BaLaNSe (Pca21, #29)
functional: GW (G0W0@PBEsol)
calculated band gap: 1.69 eV

Ba3Cu6SiGe2 (C2/m, #12)
functional: HSE12
calculated band gap: 0.00 eV

TaWO5 (C2/c)
functional: MS2
calculated band gap: 0.00 eV

MgSc2ZrO (P4/mmm, #123)
functional: vdW-DF-C09
density of states within about 0.2 eV of the Fermi level: 0.618 states/eV per atom

SiO2 (P21/c, #14), (100) biaxial strain, ε = -2.25%
functional: optB86b-vdW
electron effective mass: 0.57 m_e
measured: SiO2 (amorphous): electron mass 0.5 m_e (film, tunnelling effective mass, thermally grown thin oxide, Fowler-Nordheim tunnelling)

CsCl-type TlBr (Pm-3m, #221)
functional: HSE06
calculated smallest direct gap: 2.694 eV
hole mass (harmonic mean over directions): 0.405 m_e
measured: smallest direct gap 3.05 eV (optical), hole mass 0.7 m_e (cubic, polaron)

CuAlSSe (Cc, #9), ordered, space group P1, 67% unlike pairs
functional: r²SCAN
energy relative to the I212121 order: -3.716 meV/atom

AgInSe2 (R-3m, #166), +2% strain along [11-20], no Poisson relaxation
functional: r²SCAN
density of states within about 0.2 eV of the Fermi level: 0.212 states/eV per atom
mean Fermi velocity: 3.403 10⁵ m/s
energy relative to the unstrained cell: 2.878 meV/atom
uniaxial stress, positive in tension: 2.050 GPa

Hg2Zn3Te5 (R3m)
functional: HSE06
formation energy: -0.46 eV/atom

Cs5AuAsP (R-3m, #166), ordered, space group R-3m, 100% unlike pairs
functional: LDA
remark: doubtful: it includes the strain energy of another functional's geometry
energy relative to the R3m order: 0.014 meV/atom

Cs2PoI6 (Fm-3m), +1.5% biaxial strain in the (110) plane
functional: PBEsol
mean electronic relative permittivity: 5.310
long-wavelength refractive index (mean over directions): 2.304

As2S3 (Pnma), on the lattice of As2Se3
functional: LDA (VWN)
hole mass (harmonic mean over directions): 1.579 m_e

Ru3Ge (P63/mmc)
functional: PBEsol
formation energy: 0.11 eV/atom

Sc3InGa2Al4As10 (C2, #5)
functional: HSE06
formation energy: -0.68 eV/atom

SrPdS2O (Cmcm, #63)
functional: r2SCAN+D3(BJ)-ATM
density of states within about 0.2 eV of the Fermi level: 0.411 states/eV per atom

LaCdPS (R-3m, #166)
functional: PET-MAD-S 1.6 (machine-learned potential)
shear modulus (Hill average): 24.27 GPa
Young's modulus (Hill average): 63.95 GPa
elastic constant C11: 94.21 GPa
elastic constant C12: 49.92 GPa
elastic constant C13: 39.46 GPa
elastic constant C33: 83.32 GPa

Pb2Zn2Se3Te (P3m1)
functional: PBEsol
density: 6.301 g/cm³
mean distance to the nearest neighbour: 2.647 Å
lattice constant a: 4.098 Å
lattice constant c: 16.48 Å
mean distance from the Pb site to its 4 nearest neighbours: 2.995 Å

HgZnS2 (P63mc, #186)
functional: PET-OMat-S (machine-learned potential)
bulk modulus: 57 GPa

FeIrZn4 (C2/m, #12)
functional: HSE06
calculated band gap: 0.00 eV

VGe2 (P6222)
functional: LDA
density of states within about 0.2 eV of the Fermi level: 0.638 states/eV per atom

ferroelectric LiTaO3 (R3c), +2% uniaxial strain along [1-100], other dimensions held
functional: PET-OMAD-S (machine-learned potential)
energy relative to the unstrained cell: 2.847 meV/atom
uniaxial stress, positive in tension: 4.223 GPa

Ga3Al5N8 (P1, #1), ordered, space group P1, 58% unlike pairs
functional: PBEsol
energy relative to the Pm order with 50% unlike pairs: -2.367 meV/atom

MgCu2ZnO4 (C2, #5)
functional: SevenNet-l3i5 (machine-learned potential)
formation energy: -1.20 eV/atom

NiIrGe2 (P21/c, #14), (001) biaxial strain, ε = -0.75%
functional: r²SCAN
longest distance from Ge to its first shell of neighbours: 2.960 Å
strain normal to the (001) plane: 0.646 %